Calculated properties

We ran PBEsol on rhombohedral ordered Si0.5Ge0.25Sn0.25 [R3m] (biaxially strained by +0.8% in the (0001) plane) and found that its volume is 24.2 Å³/atom. We ran PBEsol on monoclinic HgZn4SeTe4 [Cm] (biaxially strained by +0.75% in the (001) plane) and found that its volume is 28.0 Å³/atom. We ran MACE-MPA-0 (machine-learned potential) on orthorhombic TiHf2NbC4 [Pmm2] and found that its volume is 11.7 Å³/atom. When hexagonal CaCu3B [P-6m2] is calculated with r²SCAN+SOC, the volume is 14.2 Å³/atom. When tetragonal YRhSi [P4/nmm] is calculated with r²SCAN+SOC, the volume is 18.8 Å³/atom. When triclinic Cu4Sn2S2Te3Se [P1] is calculated with r2SCAN, the volume is 24.7 Å³/atom. We ran PET-OMat-S (machine-learned potential) on orthorhombic CaCoAgGe2 [F222] and found that its volume is 18.8 Å³/atom. We ran PBEsol on monoclinic Al2O3 [C2/m] and found that its volume is 9.1 Å³/atom. Experimentally, Al2O3 (R-3c) has a volume of 8.49 Å³/atom (298 K, diffraction).